DFT-HSE06 predicts that CrC (#225) (+0.8% equibiaxial strain in (110)) has a net moment of 0.97 μB per atom.

r²SCAN+rVV10 gives CrAlO2Cl2 (#25) (remark: doubtful) a mean electron mass of 1.74 electron masses.

r²SCAN+D3(BJ) gives LiAuCl2 (I-42d) a mean electron mass of 0.43 electron masses.

DFT-PBEsol gives scheelite-type BaMoO4 (I41/a) (remark: without LO-TO splitting) a top optical phonon of 892 cm⁻¹. In the lab, it shows a highest zone-centre phonon of 892 cm⁻¹ (spontaneous Raman).